DFT results

1. Sn4AsI5 (C2/m): DSH calculated bandgap energy 0.77 eV
2. monoclinic ordered In0.25Ga0.75Te0.25Se0.75 (Cm): rVV10 V/N 28.6 A^3/atom
3. orthorhombic PbGe5SiC (Pmm2): hybrid DFT (HSE06) calculated bandgap energy 0.00 eV
4. orthorhombic ordered VMo0.75W0.25 (Fmmm): SevenNet-0 (machine-learned potential) (remark: doubtful: it relaxed to a cell whose proportions differ from the given one's by over 8%) ω_max(Γ) of the simulation cell 236.9 cm^-1
5. monoclinic HfSnPtSe6 (Cm): rVV10 average electron effective mass 1.93 m_0
6. orthorhombic K2TlI3 (Immm): DFT (r2SCAN) lattice constant a 5.004 angstrom, lattice parameter b 7.073 angstrom, lattice constant c 15.05 angstrom, D_calc 4.135 g/cm3, mean nearest-neighbour (NN) spacing 3.536 angstrom, mean separation ⟨d⟩ between potassium and its 6 closest neighbors 3.540 angstrom
7. orthorhombic ordered RbLiTe0.5Se0.5 (Imma): r²SCAN+D4+SOC V/N 29.4 A^3/atom
8. Cd5NiO6 (C2/m): PET-OMat-S (machine-learned potential) V/N 12.9 A^3/atom
9. BeO (P42/mnm), +2.4% biaxial strain in the (001) plane: DD-PBE0 calculated bandgap energy 10.31 eV; vs expt.: unstrained BeO (wurtzite, P63mc): band gap 10.6 eV
10. monoclinic MgHg3RhNi (C2/m), at 8 GPa: DFT (PBEsol) (remark: without LO-TO splitting) ω_max(Γ) 357 cm^-1
11. orthorhombic Zr3NiO (Cmcm), ε_biax = -1% in the (001) plane: PBEsol+DMFT largest long-lived d-shell local moment in the paramagnetic state 0.049 μ_B, largest instantaneous d-shell moment m_inst 1.058 μ_B, ratio of the quasiparticle effective mass to the band mass 1.056
12. Heusler NbCo2Al (Fm-3m), +4.5% shear strain between [001] and [110]: hybrid DFT (HSE06) electronic density of states near the Fermi level (within about 0.2 eV) 0.234 states/eV per atom, spin polarization P close to the Fermi level 8.96 %, maximum atom-resolved spin moment 1.449 μ_B, strain energy per atom 11.59 meV per atom, τ_shear 6.347 GPa; vs expt.: unstrained NbCo2Al (Fm-3m): ordered moment 0.67 μB (for Co)
13. CaNb2Ir2 (I4/mmm): DFT (r2SCAN) room-temperature resistivity 19.0 μΩ cm
14. trigonal CsRb2At3 (P-3m1), ε_biax = -0.5% in the (0001) plane: MS0 V/N 57.6 A^3/atom
15. tetragonal ordered NaMgSb0.5As0.5 (P4mm), m/n superlattice, m = 1, n = 1: DFT (PBEsol) heat of formation -0.55 eV/atom
16. trigonal Ca3S2Te (P-3m1): DFT (r2SCAN) heat of formation -2.23 eV/atom
17. scrutinyite (PbO2), +3.6% shear deformation between [001] and [100]: GAM strain energy per atom 2.874 meV per atom, τ_shear 1.725 GPa
18. monoclinic CsK2InCl4 (P2/m), lattice parameters set to RbK2InCl4 values: hybrid DFT (HSE06) lowest ω_opt(Γ) (< 0 if imaginary) 19.60 cm^-1
19. monoclinic ordered In0.25Ga0.25Al0.5Sb0.75As0.25 (Cm): BEEF-vdW lowest ω_opt(Γ) (< 0 if imaginary) 56.67 cm^-1
20. monoclinic Cs2Al2As2S (C2/m), at 6 GPa: hybrid DFT (HSE06) (remark: without LO-TO splitting) ω_max(Γ) 482 cm^-1
21. trigonal GeSn2 (P3m1), +1.5% [0001] uniaxial strain: SevenNet-0 (machine-learned potential) strain energy per atom 0.751 meV per atom, stress along the uniaxial loading direction (positive for tension) 0.497 GPa
22. tetragonal Ba4SbTe2Br (I4/mmm): SevenNet-l3i5 (machine-learned potential) incompressibility 23 GPa
23. orthorhombic W2CuPd3 (Pmm2), lattice parameters set to W2PtPd3 values: DFT (PBEsol) lowest ω_opt(Γ) (< 0 if imaginary) 67.21 cm^-1
24. tetragonal In6PAs5 (P-4m2): DFT (PBEsol) incompressibility 57 GPa